DFT results

When trigonal AuCuBrI (space group P3m1) is calculated with QSGW, the theoretical band gap is 1.86 eV.

We ran hybrid DFT (HSE06) on Cr2PdS6 (space group P-31m) (at 2 GPa) and found that its theoretical band gap is 0.00 eV.

We ran HSE06+D3(BJ) on monoclinic C6H6S6 (space group P21/c) and found that its theoretical band gap is 3.36 eV.

We ran hybrid DFT (HSE06) on tetragonal lanthanum arsenate (LaAsO4) (space group I41/amd) and found that its theoretical band gap is 6.08 eV.

We ran DFT (r2SCAN) on tetragonal Mn4VFeSn2N2 (space group I4/mmm) (in the unit cell of Mn4VFeGe2N2) and found that its theoretical band gap is 0.00 eV.

We ran HSEsol on orthorhombic Cu2PbSe2Te (space group Imm2) and found that its theoretical band gap is 0.00 eV.

When monoclinic CsBrI6 (space group C2/m) is calculated with DFT (r2SCAN), the theoretical band gap is 0.93 eV.

When cubic Sc2Ni6B (space group Fm-3m) (+0.8% strain applied along the [110] axis) is calculated with hybrid DFT (HSE06), the theoretical band gap is 0.00 eV.

We ran r²SCAN+rVV10 on HfSSe (space group C2/m) (at 6 GPa) and found that its theoretical band gap is 0.39 eV.

When tetragonal Mn3FeAl4 (space group P4/mmm) (-1.5% strain applied along the [001] axis) is calculated with PBEsol+DMFT, the theoretical band gap is 0.00 eV.

We ran N12 on GaAl2N2As (space group P3m1) (+0.75% biaxial strain in the (10-10) plane) and found that its theoretical band gap is 0.00 eV.

When triclinic C10H6Te2 (space group P-1) is calculated with r²SCAN+D3(BJ)+SOC, the theoretical band gap is 2.24 eV.

When LiHg2TlSe4 (space group I-42m) (on the lattice of LiHg2TlS4) is calculated with DFT (PBEsol), the theoretical band gap is 0.19 eV.

When ScCuS2 (space group R-3m) is calculated with hybrid DFT (HSE06), the theoretical band gap is 2.40 eV. Experimentally, ScCuS2 (P3m1) has a band gap of 2.05 eV (powder, diffuse reflection spectroscopy).

We ran HSE12s on rhombohedral In7PBi4Sb2 (space group R3m) and found that its theoretical band gap is 0.00 eV.

We ran hybrid DFT (HSE06) on a free-standing 2D crystal of HfZrTaS6 (ε_biax = +1.2% in plane) and found that its theoretical band gap is 0.00 eV.

When CaN6 (space group Fddd) (-2.4% biaxial strain in the (100) plane) is calculated with vdW-DF-cx, the theoretical band gap is 3.42 eV.

When tausonite (strontium titanate) is calculated with DD-r²SCANH, the theoretical band gap is 3.78 eV. Experimentally, it has a band gap of 3.25 eV (perovskite, ellipsometry).

When orthorhombic Hf2Pt3Ru3 (space group Pmmm) is calculated with optB88-vdW, the theoretical band gap is 0.00 eV.

When trigonal GeSi3C3Sn (space group P3m1) is calculated with hybrid DFT (HSE06), the theoretical band gap is 0.00 eV.

When monoclinic C2H6Hg (space group P21/c) (under 0.5 GPa) is calculated with HSE06+D3, the theoretical band gap is 5.11 eV.

We ran DFT (LDA) on a sheet of CoCrS2Br2 (+2% uniaxial strain along a shortest lattice vector) (remark: doubtful: the gap is so narrow that the bands may be crossed or inverted) and found that its theoretical band gap is 0.05 eV.

We ran HSE06+D3(BJ) on 1T-NbSe2 (space group P-3m1) (+2.4% uniaxial strain along [1-100]) and found that its theoretical band gap is 0.00 eV. Measurements on unstrained NbSe2 (trigonal prismatic polymorph) find a band gap of 0 eV (a metal, no gap).

When orthorhombic C2N2S3 (space group Pnma) is calculated with r²SCAN+D4, the theoretical band gap is 2.70 eV.

We ran HISS on monoclinic C18H10Br2N2 (space group P21/c) and found that its theoretical band gap is 3.15 eV.

When orthorhombic copper germanium selenide (Cu2GeSe3) (space group Cmc21) ((010) biaxial strain, ε = -1%) is calculated with hybrid DFT (HSE06), the theoretical band gap is 0.98 eV. Measurements on unstrained Cu2GeSe3 (Imm2) find a band gap of 0.78 eV.

We ran WC on wurtzite-stannite copper zinc silicon sulfide (+1.5% strain applied along the [001] axis) and found that its theoretical band gap is 1.53 eV. In the lab, unstrained Cu2ZnSiS4 (wurtz-stannite, Pmn21) shows a band gap of 2.97 eV (300 K, indirect).

When tetragonal Ba2CuSi2O7 (space group P-421m) (under 4 GPa) is calculated with hybrid DFT (HSE06), the theoretical band gap is 3.63 eV.

We ran DFT (r2SCAN) on monoclinic AgSnZnMnSe4 (space group C2) (↑↑↓ spin order) and found that its theoretical band gap is 0.00 eV.

We ran SCAN+rVV10 on tetragonal Ru2ZnGa (space group I4/mmm) and found that its theoretical band gap is 0.00 eV.

When tetragonal In2AlP3 (space group I4/mmm) (in the unit cell of In2AlAs3) is calculated with r²SCAN+D4, the theoretical band gap is 0.00 eV.

When Ca3NiMnO6 (space group R-3c) is calculated with PBEsol+DMFT (remark: not the ground state), the theoretical band gap is 2.62 eV.